Simulation summary

Crystal	Space group	Case	Theory	Remark	Result	measured
L12 Ni3Mn	Pm-3m	(111) surface, 6.1 Å film	PBEsol	-	work function 4.96 eV	-
aluminum oxide	-	slab cut parallel to the (0001) plane, around 9 angstroms thick, outermost aluminum swapped out for indium	HSE06	-	electron affinity 2.07 eV	-
willemite-II silicon nitride	-	Bi$_{\mathrm{Si}}$, 1/12 substitution	PBE	-	net spin moment of the cell 1 μB; largest spin moment on one atom 0.134 μB	-
lead metagermanate	R$\bar{3}$c	Vac$_{\mathrm{O}}^{0}$, 40-site supercell	PBEsol	-	mean outward shift of the defect site's first shell of neighbours 0.041 Å; largest shift of a host atom 0.246 Å	-
AlN	F-43m	(110) surface, 9.3 Å film	HSE06@PBE	-	electron affinity 2.72 eV	AlN (wurtzite, P63mc): electron affinity 1.9 eV (298 K)
La4O2Se3S	Pmc21	-	SevenNet-l3i5 (machine-learned potential)	-	shear modulus (Hill average) 18.21 GPa; Young's modulus (Hill average) 49.21 GPa; highest zone-centre vibration of the computed cell 405.5 cm⁻¹; energy of mixing from La2OS2 and La2OSe2 in the Pnma structure 3.437 meV/atom; Poisson's ratio (Hill average) 0.351; longitudinal speed of sound in a polycrystal 3.763 km/s	-
SnSi$_2$GeO$_8$	C2	-	PBEsol	-	density 3.386 g/cm³; mean distance to the nearest neighbour 1.666 Å; lattice constant a 7.138 Å; lattice constant b 7.120 Å; lattice constant c 7.248 Å; β of the conventional cell 90.01 °	-
theta-tantalum mononitride(11$\bar{2}$0)	P$\bar{6}$m2	d$_{slab}$ = 8.8 Å	r2SCAN	-	density of states within about 0.2 eV of the Fermi level 0.483 states/eV per atom	-
TiTaC$_2$(11$\bar{2}$0)	R$\bar{3}$m	d$_{slab}$ = 6.2 Å	PBE	-	work function 3.66 eV	-
VMnP(100)	P4/nmm	d$_{slab}$ = 3.5 Å	MACE-MPA-0 (machine-learned potential)	-	surface energy 1.89 J/m²	-
In2GaAlO6	P-6m2	Cd substituting for In, 1 in 6	HSEsol	-	calculated widest gap near the Fermi level 2.851 eV; calculated gap between filled and empty levels 0.000 eV; net spin moment of the cell 1 μB; largest spin moment on one atom 0.113 μB	-
ordered Ge$_{0.5}$Si$_{2.5}$N$_4$	I$\bar{4}$	Vac$_{\mathrm{Si}}^{0}$ (site 2 of 2), 28-site supercell	PBEsol	-	mean outward shift of the defect site's first shell of neighbours 0.182 Å; largest shift of a host atom 0.229 Å	-
GeSb2Se2Te2	R3m	As substituting for Se (3-fold site), 5.56% As	vdW-DF-C09	-	calculated gap between filled and empty levels 0.000 eV	-
Ti$_2$AlC MAX phase(11$\bar{2}$0)	-	d$_{slab}$ = 4.6 Å	PBE	-	surface energy 2.42 J/m²	-
FeGa(110)	Pm$\bar{3}$m	d$_{slab}$ = 8.1 Å	r2SCAN	-	surface energy 0.65 J/m²	-
orthorhombic KCNS(010)	-	d$_{slab}$ = 9.9 Å	PBE	-	ionization potential 5.94 eV	-
antimony triselenide	-	Ge$_{\mathrm{Sb}}$ (6-fold site) in a sheet, dopant: Ge, 6.25%	PW91	-	net spin moment of the cell 1 μB; largest spin moment on one atom 0.175 μB	-
Pt3Bi2S2	I213	-	PBE	-	lattice constant a 8.564 Å	a = 8.411 Å (diffraction)
ferrite (iron)	-	(001) surface plane, d$_{slab}$ = 7.1 Å	r2SCAN	doubtful: it includes the strain energy of another functional's geometry	surface energy 2.34 J/m²	Fe (Im-3m): mean surface energy 2.475 J/m² (extrapolated to 0 K, from the liquid's surface tension)
ScHf$_2$C$_3$	P$\bar{3}$m1	-	SevenNet-0 (machine-learned potential)	-	bulk modulus 234 GPa	-
ordered Mg$_{0.75}$Cd$_{0.25}$O	Pm$\bar{3}$m	-	PBE+D3	-	shear modulus (Hill average) 85.87 GPa; Young's modulus (Hill average) 213.0 GPa; energy of mixing from MgO and CdO in the Fm-3m structure 127.4 meV/atom; Poisson's ratio (Hill average) 0.240; longitudinal speed of sound in a polycrystal 7.292 km/s; transverse speed of sound in a polycrystal 4.263 km/s	-
Si$_5$C	P$\bar{6}$m2	Al$_{\mathrm{Si}}$ (site 3 of 5), 1/30 substitution	PBEsol	-	density of states within about 0.4 eV of the Fermi level 0.171 states/eV per atom	-
ordered AlSe$_{0.5}$S$_{0.5}$	R3m	-	PBE+D3(BJ)	-	calculated band gap 1.25 eV	-
FeB-type HfSi	Pnma	(010) surface, 7.5 Å film	PBE	-	density of states within about 0.2 eV of the Fermi level 0.489 states/eV per atom	-